Calculated properties

[DFT-PBEsol] Ba2RuTlO6 (space group Fm-3m) (remark: not the ground state): ΔHf = -1.74 eV atom⁻¹
[DFT-r2SCAN] La4IrZn3 (space group #123): ΔHf = -0.43 eV atom⁻¹
[r2SCAN+SOC] BaSrBiI (space group R3m): ΔHf = -1.57 eV atom⁻¹
[r2SCAN+D3(BJ)] ordered HgTeSe1.5S0.5 (space group #8): ΔHf = -0.13 eV atom⁻¹
[r2SCAN-L] HfPd (space group #63) (remark: doubtful: it includes the strain energy of another functional's geometry): ΔHf = -0.62 eV atom⁻¹; vs observed: formation enthalpy = -134.8 kJ/mol (high-temperature mixing calorimetry at 1400 K)
[r2SCAN-L] HfNbC (space group #69): ΔHf = -0.24 eV atom⁻¹
[BEEF-vdW] In3TiRh4 (space group P4/mmm): ΔHf = -0.53 eV atom⁻¹
[DFT-PBEsol] WO3 (space group #14): ΔHf = -2.21 eV atom⁻¹; vs observed: WO3 (monoclinic, P21/c): formation enthalpy = -842.7 kJ/mol (298 K)
[RPA@r2SCAN] TiW2C2 (space group #71): ΔHf = -0.32 eV atom⁻¹
[DFT-PBEsol] LuSeCl (space group #216): ΔHf = -1.82 eV atom⁻¹
[DFT-PBEsol] YCo2Si2 (space group #139): ΔHf = -0.90 eV atom⁻¹
[WC] Mg2WAu3 (space group P4/mmm) (remark: doubtful: it includes the strain energy of another functional's geometry): ΔHf = -0.18 eV atom⁻¹
[DFT-HSE06] ordered Mg0.2Cd0.8O (space group #87): ΔHf = -1.35 eV atom⁻¹
[MACE-MPA-0 (machine-learned potential)] Ti2CN4 (space group #164): ΔHf = -0.88 eV atom⁻¹
[PET-OMat-S (machine-learned potential)] ordered Ta0.5Nb2.5Ru (space group #139): ΔHf = -0.18 eV atom⁻¹
[DFT (LDA)] YRh3Al2 (space group #191): ΔHf = -0.88 eV atom⁻¹
[PET-OMAD-S (machine-learned potential)] wurtsalt ZnZrN2: ΔHf = -1.06 eV atom⁻¹
[DFT-r2SCAN] Al3C (space group #166): ΔHf = -0.04 eV atom⁻¹
[DFT-r2SCAN] ordered Mg0.5Zn0.5O (space group #123): ΔHf = -2.26 eV atom⁻¹
[DFT-HSE06] Sc3Se2S2 (space group #12): ΔHf = -2.06 eV atom⁻¹
[PET-OMat-S+D3(BJ) (machine-learned potential)] MgP2 (space group Pna21): ΔHf = -0.33 eV atom⁻¹
[DFT-r2SCAN] ordered LaIn0.5Ga0.5O3 (space group #148): ΔHf = -2.85 eV atom⁻¹
[DFT-PBEsol] ScAsO4 (space group #14): ΔHf = -2.28 eV atom⁻¹
[RPA@r2SCAN] ZrAgZnIn (space group #99): ΔHf = -0.21 eV atom⁻¹
[PET-MAD-S 1.6 (machine-learned potential)] ordered Rb1.5K0.5Se (space group #115): ΔHf = -1.27 eV atom⁻¹
[r2SCAN+SOC] Ta2V2CN (space group P3m1): ΔHf = -0.79 eV atom⁻¹
[DFT (LDA)] ZnSnBi2 (space group #122) (remark: doubtful: it includes the strain energy of another functional's geometry): ΔHf = 0.13 eV atom⁻¹
[SevenNet-l3i5 (machine-learned potential)] CaZrIr2 (space group #123): ΔHf = -0.62 eV atom⁻¹
[PET-OMAD-S (machine-learned potential)] SrAg2In (space group #216): ΔHf = -0.11 eV atom⁻¹
[DFT-PBEsol] Y3AuZn2 (space group #164): ΔHf = -0.53 eV atom⁻¹
[DFT-PBEsol] Ti2Rh (space group I4/mmm): ΔHf = -0.63 eV atom⁻¹
[DFT-r2SCAN] HfMo5Ga2 (space group #115): ΔHf = -0.18 eV atom⁻¹